Calculated properties

CdI2-type Se$_2$Sn, +4.5% [1$\bar{1}$00]/[11$\bar{2}$0] shear strain
functional: r2SCAN+D3(BJ)
computed lowest direct band-gap energy E$_{dir}$: 1.197 eV
expt.: unstrained Se2Sn (CdI2 type, P-3m1): smallest direct gap 1.62 eV (single crystal, 300 K, forbidden direct transitions, optical absorption edge)

Cu$_2$S$_2$Se$_2$W [Fmm2], +1.6% [010] uniaxial strain
functional: PBEsol
computed lowest direct band-gap energy E$_{dir}$: 1.275 eV

Sr4As2O [I4/mmm]
functional: r2SCANh
computed lowest direct band-gap energy E$_{dir}$: 2.128 eV

BrKO$_3$ [R3m], -1% (0001) biaxial strain
functional: GW (G0W0 from PBE)
computed lowest direct band-gap energy E$_{dir}$: 6.569 eV

HfO$_6$Sr$_2$Zr [Amm2]
functional: GW (G0W0 from PBE)
computed lowest direct band-gap energy E$_{dir}$: 5.472 eV

PtSiZr [F$\bar{4}$3m], -1.5% equibiaxial strain in (001), other strain components zero
functional: GW (G0W0 from LDA)
computed lowest direct band-gap energy E$_{dir}$: 2.501 eV

AsO$_6$Pb$_2$Ta [Amm2]
functional: LAK
computed lowest direct band-gap energy E$_{dir}$: 1.815 eV

GaN
functional: LDA (VWN)
computed lowest direct band-gap energy E$_{dir}$: 1.716 eV
expt.: band gap 3.4 eV (wurtzite, optical)